First-principles data

ZrTaSnSe₆ (space group Cm) by r2SCAN+D3(BJ) → mean interlayer d-spacing 6.152 angstrom
Rh3NiAl4 (space group P4/mmm), Cu substituting for Rh (14-fold site), 1 in 12 by r2SCAN meta-GGA → a-axis lattice constant 2.951 angstrom, cell length c 11.81 angstrom, average distance from the dopant site to its 14 nearest neighbors 2.737 angstrom, change in average atomic volume -0.069 %
tantalum diboride (space group P3̄m1) by rev-vdW-DF2 → density of states within about 0.4 eV of the Fermi energy 0.339 states/eV per atom
Sc2SeS (space group P63/mmc) by GGA-PBEsol → C33 178.2 GPa, C44 89.37 GPa, polycrystalline Poisson's ratio ν (Hill average) 0.253, polycrystalline longitudinal elastic wave velocity vl 6.313 km s⁻¹, transverse elastic wave velocity in the polycrystal 3.632 km s⁻¹, θD^el 456.2 K
SnSe (space group P21/m) by DFT-LDA → V/N 25.3 Å3/atom [observed: SnSe (Fm-3m): volume 27.27 Å³/atom (diffraction)]
MgNi6Ga8 (space group R-3) by GGA-PBEsol → C33 305.3 GPa, C44 60.56 GPa, polycrystalline Poisson's ratio ν (Hill average) 0.282, polycrystalline longitudinal elastic wave velocity vl 5.443 km s⁻¹, transverse elastic wave velocity in the polycrystal 3.000 km s⁻¹, θD^el 415.7 K
Zr5Ge3 (space group P63/mcm), Mn substituting for Zr (8-fold site), 1 in 20 by r2SCAN meta-GGA → density of states within about 0.4 eV of the Fermi energy 0.519 states/eV per atom, spin polarization ratio near the Fermi energy -0.29 %, total spin moment ms of the cell 3.626 μB, largest atomic spin magnetic moment 3.825 μB
In₂Al₂PSbAs₂ (space group Cmm2) by r2SCAN meta-GGA → V/N 26.4 Å3/atom
CsRbOsO₄ (100) (space group I4̄), 13.2-Å-thick slab by HSE06 hybrid DFT → calculated bandgap energy 2.40 eV
CuZn₂WO₆ (space group P1), neutral vacancy on the zinc sublattice (V_Zn) (5-fold site), supercell size: 30 atoms by HSE06 hybrid DFT (remark: doubtful) → calculated widest gap in the density of states around EF 1.581 eV
Ba₂Fe₃CuGa₁₀ (space group Cm) by HSE06 hybrid DFT (remark: doubtful) → heat of formation -0.21 eV atom⁻¹
Ga₂Ge₂O₇ (space group C2/c) by r2SCAN meta-GGA → mean Ga–neighbor distance (5 nearest neighbors) 1.924 angstrom
Zr₂In (112̄0) (space group P6₃/mmc), 10.0-Å-thick slab by r2SCAN+rVV10+SOC → specific surface energy 1.76 J m⁻²
MgRuIrGe (space group F-43m) by M11-L → density of states within about 0.4 eV of the Fermi energy 0.312 states/eV per atom
RbMgH2F (space group P4/mmm), neutral H interstitial, 40-atom cell by HSE06 hybrid DFT → calculated widest gap in the density of states around EF 3.835 eV, calculated energy separation between the highest filled and lowest empty states 0.000 eV
MgZnGa4O8 (space group R3m), Cd substituting for Ga (4-fold site), 1 in 16 by r2SCAN+D3(BJ)-ATM → total spin moment ms of the cell 1 μB, largest atomic spin magnetic moment 0.060 μB